First-principles data

At the DFT-r2SCAN level, D022 VNi3 in #139 shows an energy of formation of -0.22 eV per atom.
According to MS2, B2 RuAl in Pm-3m has a bulk modulus of 222 GPa. In experiments on it, the bulk modulus is 208 GPa (polycrystal, experimental column of Table 8).
According to DFT-PBEsol, zinc blende BeS has a lattice constant a of 4.838 Å. Experiment gives it a = 4.865 Å (sphalerite, 298 K).
According to DFT-PBE, RbTbSe2 in #166 has a volume of 31.4 Å³ per atom. In experiments on RbTbSe2 (R-3m), the volume is 30.37 Å³/atom (153 K, diffraction).